Computed values

At the PET-OMAD-S (machine-learned potential) level, GeSi<sub>3</sub>O<sub>8</sub> (space group Pmmm) (pressurized to 5 GPa) shows a volume of 8.1 Å³ per atom.
At the SevenNet-0 (machine-learned potential) level, T-lanthanum cuprate (space group I4/mmm) shows a volume of 13.7 Å³ per atom. In the lab, La2CuO4 (Cmce) shows a volume of 13.58 Å³/atom (diffraction).
According to PBEsol, B2 MgY (space group Pm-3m) has a volume of 26.5 Å³ per atom. As measured, it has a volume of 27.65 Å³/atom (diffraction).
At the CHGNet 0.3.0 (machine-learned potential) level, Nb2O5 (space group Pmmn) (-2% uniaxial strain along [001]) shows a volume of 14.4 Å³ per atom. As measured, unstrained Nb2O5 (C2/c) has a volume of 11.91 Å³/atom (diffraction).
According to PBE, CoMn<sub>3</sub>Te<sub>4</sub> (space group C2/m) has a volume of 21.5 Å³ per atom.
According to PET-MAD-S 1.6 (machine-learned potential), HfTi<sub>3</sub>O<sub>8</sub> (space group Immm) (under biaxial strain of +1.2% in the (001) plane) has a volume of 11.2 Å³ per atom.
At the r2SCAN+D3(BJ) level, InB5N6 (space group P-62m) (at 6 GPa) shows a volume of 9.2 Å³ per atom.
At the SevenNet-0+D3(BJ) (machine-learned potential) level, ZrF4 (space group Ccce) shows a volume of 12.3 Å³ per atom. In experiments on ZrF4 (P42/m), the volume is 12.04 Å³/atom (293 K, diffraction).